Calculated properties

compound & symmetry & case & functional & result & experimental value \\
\hline
monoclinic NbWTe4 & Cm, #8 & - & BEEF-vdW & formation energy -0.2 eV atom⁻¹ & - \\
Fe2Ni3Au & P4/mmm & on the lattice of Fe2Ni3Cu & PBEsol+SOC & calculated bandgap energy 0.0 eV & - \\
orthorhombic Tl3FBr2 & Immm, #71 & - & LDA & effective mass of electrons 0.26 mₑ & - \\
GeO2 & Fm-3m & - & SCAN+rVV10 & cell volume per atom 9 A^3/atom & GeO2 (P42/mnm): volume = 9.26 Å³/atom (diffraction) \\
trigonal YZr2N3 & P-3m1, #164 & - & HISS & calculated bandgap energy 0.0 eV & - \\
Li2PbGeSe2S2 & Fmm2 & - & PBEsol & reciprocal of the direction-averaged inverse hole effective mass 0.576 mₑ; maximum zone-centre vibrational frequency of the computational cell 377.6 cm^-1; Li2PbGeSe4–Li2PbGeS4 mixing energy (I-42m endmembers as reference) 4.261 meV/atom & - \\
tetragonal SnCSi6 & P-42m, #111 & - & r2SCAN & elastic constant C44 72.30 GPa; νH 0.240; empirical Vickers hardness estimate 9.458 GPa; polycrystalline longitudinal sound velocity 7.415 km/s; aggregate shear-wave velocity VS 4.339 km/s; elastic Debye temperature θD 540.0 K & - \\
YNbO4 & P2/c & at 2.5 GPa & HSE06 & calculated bandgap energy 5.0 eV & YNbO4 (C2/c) at ambient pressure: band gap = 4.1 eV (powder, absorption edge and luminescence excitation) \\
tetragonal SrMg6InGa & P4mm, #99 & - & r2SCAN & cell volume per atom 25 A^3/atom & - \\
orthorhombic Al4GeSiO10 & Amm2, #38 & - & mTASK & calculated min. direct gap 6.503 eV & - \\
monoclinic La2CoRh2Ni & C2/m, #12 & - & LDA & calculated bandgap energy 0.0 eV & - \\
tetragonal Cd5SSe3Te & I4mm, #107 & - & r2SCAN+SOC & cell volume per atom 24 A^3/atom & - \\